DFT results

Crystal, Space group, Method, Remark, V/N [Å^3/atom], experiment
FrPbBi, No. 44, HSE06, -, 47, -
Y4HfZr2O12, No. 2, PBEsol, -, 13, -
Ti2Ru6B, Fm-3m, SOGGA, -, 13, -
IrNi3Se8, No. 164, r2SCAN+rVV10, -, 19, -
Ag2TeI6, No. 162, rVV10, -, 36, -
CuSbS2 (copper antimony disulfide), No. 15, PBEsol, -, 20, CuSbS2 (Pnma): volume 20.70 Å³/atom (diffraction)
Ba3Sr2SnS6, No. 5, SOGGA, -, 29, -
Li2NiCu9, No. 164, r²SCAN, -, 11, -
ordered Cs0.75Rb0.25BrF, No. 38, r2SCAN+D4, -, 30, -
CaBiSe2Br, No. 12, PET-OMat-S+D3(BJ) (machine-learned potential), -, 29, -
ordered Sr1.5Ca0.5IrRh3, No. 160, PET-OMAD-S (machine-learned potential), -, 18, -
AgCu, No. 11, PET-OMat-S (machine-learned potential), -, 15, -
Sc2Co3In, P63/mmc, PET-OMat-S (machine-learned potential), -, 16, -
V5Cu, No. 65, r²SCAN, -, 13, -
ordered Ta2.5Nb0.5Te4, No. 6, r²SCAN, -, 26, -
Gd2CuO4 (gadolinium cuprate), No. 139, PBEsol, -, 12, volume 12.85 Å³/atom (diffraction)
FeIrGa, No. 189, r²SCAN, -, 14, -
RuPdO4, Cmmm, r²SCAN, -, 11, -
Ti3Si2Ge4, No. 5, PBEsol, -, 15, -
YScIr, No. 62, PET-OMAD-S (machine-learned potential), doubtful: it relaxed to a cell whose proportions differ from the given one's by over 8%, 21, -
Y5Ga4, No. 12, PBEsol, -, 24, -
Y2ScIn3Se6, No. 12, PET-OMat-S (machine-learned potential), -, 28, -
Ta2MoW2CrN6, No. 12, PBEsol, -, 10, -
CaCu6Ge2, No. 123, HSE06, -, 15, -